Computed values

| Formula | Symmetry | experiment | Functional | Result |
|---|---|---|---|---|
| trigonal RbNiInBr6 | P312 | - | r2SCAN+U+rVV10 | E_above_hull 39 meV per atom; D_calc 4.09 g/cm³ |
| orthorhombic MoCrRh4 | Amm2 | - | r2SCAN | mean Bader basin volume V_Bader of Mo 12.8 Å³; mean Bader basin volume V_Bader of Cr 10.1 Å³; mean Bader basin volume V_Bader of Rh 15.1 Å³ |
| monoclinic ScPtZn3 | P2_1/m | - | r2SCAN | ΔHf -0.6 eV per atom |
| orthorhombic HfTa2B4 | Immm | - | r2SCAN | density of states at the Fermi level with spin-orbit coupling 0.12 per eV per atom; cohesive energy with SOC 7.50 eV per atom |
| tetragonal Ca2Pt3AgGe4 | P-4m2 | - | r2SCAN | real part ε1 of the complex permittivity for 633 nm light -11; imaginary part of the dielectric function at 633 nm 13 |
| trigonal CsPbHoCl6 | P312 | - | r2SCAN+rVV10 | cesium 5p occupation number per atom 6.0; normalized first moment of the occupied Cs 5p projected density of states about the VBM -6.17 eV; lead 6s occupation number per atom 2.0; normalized first moment of the occupied Pb 6s projected density of states about the VBM -5.52 eV; lead 6p occupation number per atom 1.2; holmium 5d occupation number per atom 1.7 |
| rhombohedral LaPt2Cu | R-3m | - | r2SCAN | imaginary part of the interband dielectric function at 0.5 eV 83; imaginary part of the interband dielectric function at 0.75 eV 43; imaginary part of the interband dielectric function at 1 eV 32; imaginary part of the interband dielectric function at 1.25 eV 27; imaginary part of the interband dielectric function at 1.5 eV 30; imaginary part of the interband dielectric function at 2 eV 21 |
| YbOsF6 | Fm-3m | - | HSE06 | theoretical band gap 0.9 eV |
| triclinic C8H9NO2S | P-1 | - | r2SCAN+rVV10 | E_above_hull 156 meV per atom; energy of cohesion 4.85 eV per atom; D_calc 1.54 g/cm³ |
| cubic manganese disulfide | Fd-3m | MnS2 (Pa-3): volume = 18.76 Å³/atom (diffraction) | r2SCAN | volume 19 A^3/atom |
| cubic CrMnFeGe | F-43m | - | r2SCAN | chromium 3d occupation number per atom 5.2; Cr 3d-band center vs. EF (occupied states) -2.48 eV; manganese 3d occupation number per atom 5.7; Mn 3d-band center vs. EF (occupied states) -2.65 eV; iron 3d occupation number per atom 7.0; Fe 3d-band center vs. EF (occupied states) -1.62 eV |
| orthorhombic Mn2AlSi | Pmmm | - | r2SCAN | magnetization M 0.0 Bohr magnetons per atom |